{"compound": "CdHgSe2", "space_group": "Cm", "system": "-0.75% biaxial strain in the (001) plane", "method": "Stillinger-Weber (force field)", "remark": "without LO-TO splitting", "maximum zone-center phonon frequency (no LO-TO splitting) [cm-1]": 248}
{"compound": "hexagonal GaPtV", "space_group": "#189", "method": "optB86b-vdW+SOC", "net magnetic moment μ [Bohr magnetons per atom]": 0.20}
{"compound": "TiAl3-type Ni3Ta", "system": "+2.4% equibiaxial strain in (100)", "measured": "unstrained Ni3Ta (I4/mmm): volume 12.26 Å³/atom (diffraction)", "method": "r2SCAN-L", "cell volume per atom [Å^3/atom]": 12.5}
{"compound": "TaRhPtPd", "space_group": "I-4m2", "method": "HSE", "E_form [eV atom⁻¹]": -0.76}
{"compound": "trigonal C3Ta2V4", "space_group": "#156", "method": "r2SCAN-L", "calculated E_gap [eV]": 0.00}
{"compound": "rhombohedral IrNaS2", "space_group": "#160", "method": "r²SCAN", "harmonic average of the effective mass of holes over crystal directions [m₀]": 1.000}
{"compound": "orthorhombic ordered In0.6Al0.4P0.8As0.2", "space_group": "#44", "method": "PET-OMAD-S (machine-learned potential)", "remark": "without LO-TO splitting", "maximum zone-center phonon frequency (no LO-TO splitting) [cm-1]": 417}
{"compound": "Mg2Hg2SSe3", "space_group": "P3m1", "method": "r2SCAN+D3(BJ)", "calculated E_gap [eV]": 0.60}
{"compound": "tetragonal IrNi2PtSi2", "space_group": "#99", "method": "GGA-PBEsol", "bulk modulus K [GPa]": 251}
{"compound": "tetragonal CoGe2IrLa", "space_group": "#119", "method": "DFT-LDA", "remark": "doubtful: it includes the strain energy of another functional's geometry", "E_form [eV atom⁻¹]": -0.71}
{"compound": "orthorhombic BiNaO6Ti2", "space_group": "#25", "method": "vdW-DF", "electron effective mass m* [m₀]": 1.58}
{"compound": "orthorhombic TaTi2", "space_group": "#63", "method": "HSE", "cell volume per atom [Å^3/atom]": 17.6}